Calculated properties

Task: estimate the BEEF-vdW result for PbSnSeS (Pmm2, No. 25) (+3% biaxial strain in the (100) plane).
Answer: elastic strain energy 9.593 meV/atom and average of the two in-plane principal stresses (tension taken as positive) 1.654 GPa

Q: What does M05 give for RuFeP4 (P2/m)?
A: The calculated energy band gap is 1.7 eV.

Q: What does MACE-MPA-0 (machine-learned potential) give for chalcopyrite AgGaS2 (+2.4% uniaxial strain along [110], other dimensions held)?
A: The lowest q = 0 optical phonon frequency ν_opt (minus sign if imaginary) is 42.01 1/cm.

Experiment gives unstrained MnCo2Al (Fm-3m) a = 5.765 Å (polycrystal, 295 K, X-ray diffraction).
Q: What does DFT-r2SCAN give for full-Heusler MnCo2Al (+1.2% biaxial strain in the (111) plane)?
A: The lattice constant a is 5.699 angstrom, the crystallographic density Dx is 7.172 g/cm³, the average distance from each atom to its closest neighbor is 2.441 angstrom, the shortest bond length from Al to its first coordination sphere is 2.441 angstrom, the distance from aluminum to the furthest atom in its first coordination sphere is 2.476 angstrom and the out-of-plane strain normal to (111) is -0.436 %.

Task: estimate the PET-OMAD-S (machine-learned potential) result for AuMgCu2 (P4/mmm, No. 123) (remark: without LO-TO splitting).
Answer: maximum zone-center phonon frequency (no LO-TO splitting) 290 1/cm

Task: estimate the HSE06+D3 result for Sb2S2Se (R-3m) (-2.25% biaxial strain in the (0001) plane, other dimensions held).
Answer: lowest q = 0 optical phonon frequency ν_opt (minus sign if imaginary) 58.37 1/cm

Q: What does vdW-DF3-opt1 give for LaInO3 (P6_3/mmc, No. 194) (-1% uniaxial strain along [11-20])?
A: The elastic strain energy is 0.673 meV/atom and the longitudinal stress in uniaxial tension (+) or compression (−) is -1.313 GPa.

Q: What does DFT-PBEsol give for HfIr2Ga (I4/mmm, No. 139)?
A: The lowest q = 0 optical phonon frequency ν_opt (minus sign if imaginary) is 125.0 1/cm.

Task: estimate the DFT-PBEsol result for Ca2ZrSnN4 (P2/m, No. 10) (at 4 GPa).
Answer: volume 13 Å^3/atom

Q: What does DFT-HSE06 give for NiGe (P4/nmm, No. 129) (-1.5% biaxial strain in the (110) plane)?
A: The calculated energy band gap is 0.0 eV.

Q: What does MACE-MPA-0 (machine-learned potential) give for CuPb2As3 (Cc)?
A: The bulk modulus K is 50 GPa.

Task: estimate the DFT (LDA) result for PdPtAl4 (P4/mmm, No. 123).
Answer: volume 17 Å^3/atom

Experiment gives AuCd (Pm-3m) a volume of 18.30 Å³/atom (diffraction).
Q: What does DFT-PBEsol give for AuCd (P4/mmm, No. 123)?
A: The volume is 18 Å^3/atom.

Q: What does DFT-PBEsol give for BaZrN2 (I-42d, No. 122)?
A: The CBM effective mass is 0.40 m_0.

Q: What does DFT (LDA) give for ZrTiPd (P4/nmm, No. 129)?
A: The density of states N(E) averaged over approximately EF ± 0.2 eV is 0.889 states/eV per atom.

Q: What does DFT-HSE06 give for LaPdP (I4_1md, No. 109)?
A: The lowest q = 0 optical phonon frequency ν_opt (minus sign if imaginary) is 68.24 1/cm.

Task: estimate the DFT-r2SCAN result for GeSiO4 (Cmmm, No. 65).
Answer: Debye temperature from elastic constants 943.7 K

Q: What does WC give for wurtzite SiGe (P63mc) (+2.4% shear strain between [11-20] and [0001])?
A: The calculated smallest direct gap is 0.343 eV.

Task: estimate the PET-OMat-S (machine-learned potential) result for La2ZnHgHf2As6 (Pm, No. 6) (remark: doubtful: the cell and its end members may not have kept one structure).
Answer: alloy formation enthalpy from the P21/m parent compounds LaZnHfAs3 and LaHgHfAs3 15.68 meV/atom

Task: estimate the CHGNet 0.3.0 (machine-learned potential) result for NbVF6 (I4/mmm, No. 139) (-0.5% uniaxial strain along [110]).
Answer: volume 17 Å^3/atom

Task: estimate the DFT-r2SCAN result for Ta4PdPt5 (Amm2, No. 38).
Answer: crystallographic density Dx 18.77 g/cm³, average distance from each atom to its closest neighbor 2.775 angstrom, lattice constant a 3.976 angstrom, b-axis lattice constant 3.991 angstrom, lattice constant c 20.13 angstrom and average distance from Pd to its 12 nearest neighbors 2.832 angstrom

Task: estimate the DFT-PBEsol result for TaRhCu4 (F-43m, No. 216).
Answer: volume 12 Å^3/atom

Task: estimate the r²SCAN+rVV10 result for CaTlSeCl (R3m, No. 160) (on the lattice of CaTlSeBr) (remark: without LO-TO splitting).
Answer: maximum zone-center phonon frequency (no LO-TO splitting) 221 1/cm

Task: estimate the r²SCAN+rVV10 result for CoPtSi2 (Pmc2_1, No. 26).
Answer: enthalpy of formation -0.6 eV per atom

As measured, unstrained SiC (cubic, F-43m) has a smallest direct gap of 6.0 eV (300 K).
Q: What does DFT-HSE06 give for SiC (P42/mnm) (-3% uniaxial strain along [100])?
A: The calculated smallest direct gap is 3.537 eV.

Q: What does DFT-r2SCAN give for Mo4WRu (P4/mmm, No. 123) (on the lattice of Ta4WRu)?
A: The density of states N(E) averaged over approximately EF ± 0.2 eV is 0.975 states/eV per atom, the ħω_p (directional average) is 4.540 eV, the basal-plane Drude plasma energy ħω_p is 4.856 eV, the c-axis unscreened plasma energy is 3.831 eV, the mean ρ0 × λ over crystal directions is 10.50 10⁻¹⁶ Ω m² and the basal-plane ρλ is 8.799 10⁻¹⁶ Ω m².

Q: What does DFT-PBEsol give for CoNi2Ga (P4/mmm, No. 123) (-3% uniaxial strain along [001])?
A: The density of states N(E) averaged over approximately EF ± 0.2 eV is 1.128 states/eV per atom, the average electron speed at the Fermi level is 1.994 10⁵ m/s, the spin polarisation in the vicinity of the Fermi level is -72.60 %, the maximum spin magnetic moment on a single atom is 1.281 μ_B, the elastic strain energy is 4.534 meV/atom and the longitudinal stress in uniaxial tension (+) or compression (−) is -4.079 GPa.

Task: estimate the MACE-MPA-0+D3(BJ) (machine-learned potential) result for CaScPO (Pmma, No. 51).
Answer: volume 19 Å^3/atom

Q: What does Stillinger-Weber (force field) give for Cd4Zn3Se7 (R3m, No. 160)?
A: The lowest q = 0 optical phonon frequency ν_opt (minus sign if imaginary) is 27.38 1/cm.

Task: estimate the DFT-PBEsol result for ZrAuGa (F-43m).
Answer: CBM effective mass 0.37 m_0

Q: What does HISS give for CaAu2Sn2 (I4/mmm)?
A: The lowest q = 0 optical phonon frequency ν_opt (minus sign if imaginary) is -35.45 1/cm.

Q: What does rVV10 give for Sn3S2Se4 (P3m1, No. 156)?
A: The bulk modulus K is 35 GPa.